tetragonal Rh3Ru5 [I-4m2] by DFT-PBEsol -> volume 13 Å^3/atom
tetragonal V10MnCuSi4 [I-42m], at p = 20 GPa by PET-MAD-S 1.6 (machine-learned potential) -> volume 11 Å^3/atom
Ir5CoAl4 [P4/mmm] by vdW-DF-C09 -> DOS within ~0.2 eV of EF 0.538 states/eV per atom, DOS spin polarization near EF -59.63 %, largest single-site spin moment (m_max) 1.942 μB
FeNi5 [Cmmm], +1.5% uniaxial strain along [001] by DFT-PBEsol -> volume 11 Å^3/atom
orthorhombic GaAl3P2As2 [Amm2] by HISS -> theoretical band gap 2.2 eV
rhombohedral lead(II) zirconate (PbZrO3) [R-3c], under +1.5% shear between [1-100] and [0001] by DFT-r2SCAN -> directionally averaged hole effective mass (harmonic mean) 0.766 m0, median energy of optical excitations 6.590 eV, strain energy Es -0.121 meV/atom, shear stress σs 0.450 GPa
tetragonal AuAg [I41/amd], initial structure Fddd by EAM (force field) -> elastic constant C44 53.20 GPa, total-energy difference E − E_I41/amd 0.000 meV/atom, polycrystalline Poisson's ratio ν (Hill average) 0.387, longitudinal sound speed in the polycrystalline material 3.493 km/s, polycrystalline shear wave velocity 1.499 km/s, Debye temperature ΘD from the average sound velocity 197.2 K
Ta2MnFeIr2Al2 [P-4m2] by MACE-MPA-0 (machine-learned potential) -> bulk modulus B 237 GPa
trigonal Ga2Al4Sb5P [P3m1] by DFT-PBEsol -> heat of formation -0.1 eV atom⁻¹
beta-Zn2V2O7 [C2/m] by DFT-HSE06 -> volume 13 Å^3/atom [lab value: volume = 12.71 Å³/atom (diffraction)]
orthorhombic Ce2O2Cl5 [Cmmm], (010) biaxial strain, ε = -1.5% by r²SCAN+D3(BJ)-ATM (remark: doubtful) -> DOS within ~0.2 eV of EF 0.657 states/eV per atom
β-zirconium monosilicide [Cmcm], uniaxial strain ε = -1% along [001] by DFT (LDA) -> DOS within ~0.2 eV of EF 0.275 states/eV per atom, ⟨vF⟩ 4.876 10⁵ m/s
monoclinic ScCrMo4 [C2/m] by DFT-PBEsol -> volume 15 Å^3/atom
monoclinic C9H4IN3S2 [P21/c] by rVV10 (remark: doubtful: it relaxed to a cell whose proportions differ from the given one's by over 8%) -> volume 13 Å^3/atom
monoclinic Ag3SbTe4 [C2/m] by DFT-PBEsol -> heat of formation 0.0 eV atom⁻¹
tetragonal Mg2Cd3S4Se [I-4m2] by DFT-PBEsol -> conduction-band effective mass 0.17 m0
rhombohedral Al3PtCu [R3m], at p = 2.5 GPa by DFT-r2SCAN -> lattice parameter a 2.845 Å, unit cell dimension c 30.64 Å, mass per unit volume 7.876 g/cm³, average nearest-neighbor distance 2.574 Å, ⟨dNN⟩ (Al site, 12-fold coordination) 2.746 Å
WMoC [Pca21], +0.8% uniaxial strain along [001] by DFT-r2SCAN -> theoretical band gap 0.0 eV
C6H8N2 [P21/c], at 3 GPa by rVV10 (remark: without LO-TO splitting) -> highest phonon wavenumber at q = 0 (without LO–TO splitting) 3083 cm⁻¹
rhombohedral Al3MoC4 [R-3m], using the Ti3MoC4 cell parameters by vdW-DF-cx -> theoretical band gap 0.0 eV
rhombohedral Hf3TiO8 [R-3m], at p = 15 GPa by r²SCAN+rVV10 -> conduction-band effective mass 2.42 m0
rhombohedral manganese(II) carbodiimide (MnCN2) [R-3m] by DFT-PBEsol -> magnetization M 0.0 μB/atom
rhombohedral NaF2H [R-3m] by SevenNet-0 (machine-learned potential) -> volume 12 Å^3/atom [lab value: volume = 11.98 Å³/atom (diffraction)]
Pb2SSe, 2D sheet by HSEsol (remark: doubtful) -> VBM depth below vacuum 4.7 eV